Pb₂KCl₅ (P2₁/c) / AM05 (remark: it relaxed far from the starting structure) / volume 28.1 Å³/atom; vs experiment: volume 27.44 Å³/atom (diffraction)
TiOCl (Pmmn) / vdW-DF3-opt2 / volume 16.0 Å³/atom; vs experiment: volume 17.06 Å³/atom (diffraction)
rock-salt TiN (Fm-3m) / MS2 / isotropic shear modulus 202 GPa / isotropic Young's modulus 495 GPa / isotropic Poisson's ratio 0.226 / elastic constant C11 639 GPa / elastic constant C12 132 GPa / elastic constant C13 132 GPa; vs experiment: shear modulus 192 GPa (cubic), Young's modulus 345 GPa, Poisson's ratio 0.25, C11 631 GPa (cubic), C12 165 GPa (cubic)
B20 CoSi (P213) / revPBE / volume 11.0 Å³/atom
NbSe3 (P21/m) / optB86b-vdW / formation energy -0.71 eV/atom
ZrO2 (P42/nmc) / LDA / electronic permittivity 5.60; vs experiment: electronic permittivity 4.9 (tetragonal, orientation average)
Th₂S₃ (Pnma) / PET-OMat (a learned potential that was trained on PBE), at its own relaxed structure and not DFT's / formation energy -1.95 eV/atom; vs experiment: formation enthalpy -262 kcal/mol, or -2.272 eV/atom (298 K)
Ba2Cu3O4Cl2 (I4/mmm) / r²SCAN / lattice constant a 5.495 Å / lattice constant c 14.151 Å; vs experiment: a = 5.517, c = 13.808 Å (diffraction)
MgNb2O6 (Pbcn) / PBE0 / calculated least direct gap 6.07 eV; vs experiment: optical gap 4.2 eV (single crystal, 15 K, optical absorption edge)
B2 TlBr, structure relaxed with r2SCAN+rVV10 / G0W0@r2SCAN / calculated band gap 3.27 eV; vs experiment: band gap 2.68 eV (CsCl type, indirect)
InCdCsTe₃ (C2/c) / LAK / volume 43.3 Å³/atom; vs experiment: volume 39.58 Å³/atom (293 K, diffraction)
monoclinic Mo₃Al₂O₁₂ / r2SCAN0 / calculated least direct gap 6.63 eV
ferroelectric NbLiO₃ (R3c) / HSE06+D3 / elastic constant C33 260 GPa / elastic constant C44 69.0 GPa / elastic constant C66 78.9 GPa; vs experiment: C33 245 GPa (single crystal), C44 60.1 GPa (trigonal, single crystal, 293 K, ultrasonic), C66 75 GPa (single crystal)
zinc-blende GaP (F-43m) / vdW-DF2 / bulk modulus 61 GPa; vs experiment: bulk modulus 88.7 GPa (zincblende)
LiLuF4 (I41/a) / revPBE / lattice constant a 5.261 Å / lattice constant c 10.772 Å; vs experiment: a = 5.13, c = 10.55 Å
B3 AlP / rev-vdW-DF2 / lattice constant a 5.492 Å; vs experiment: a = 5.45 Å (300 K)
spinel Sn₃N₄ (Fd3̄m), with r2SCAN cell and atomic positions / LC-ωPBE / calculated least direct gap 6.89 eV; vs experiment: band gap 1.6 eV (γ, spinel, direct, approximate)
Ba2GdInSe5 (Cmc21) / vdW-DF3-opt2 / calculated band gap 0.96 eV; vs experiment: band gap 2.24 eV (diffuse reflectance)
calcite CaCO3 (R-3c) / PBEsol, Reuss's bound at 300 K, on the crystal relaxed again in that / bulk modulus 74 GPa; vs experiment: bulk modulus 69 GPa (calcite, 298 K)
RbAuCl4 (C2/c) / PBEsol / calculated least direct gap 2.02 eV
L21 SnMnPd₂ / B3LYP / spin moment of Mn 4.39 μB; vs experiment: ordered moment 4.23 μB (for Mn, magnetic and neutron diffraction study)
rock-salt RbF (Fm-3m) / vdW-DF3-opt2 / TO phonon at Γ 162 cm⁻¹; vs experiment: zone-centre TO phonon 156 cm⁻¹ (infrared reflectivity oscillator fit)
LiH (Fm3̄m) / optB88-vdW / bulk modulus 36 GPa; vs experiment: bulk modulus 31.95 GPa (single crystal, 298 K, natural Li isotopes, adiabatic)
ThOSe (P4/nmm) / AM05 / volume 18.6 Å³/atom; vs experiment: volume 18.88 Å³/atom (100 K, diffraction)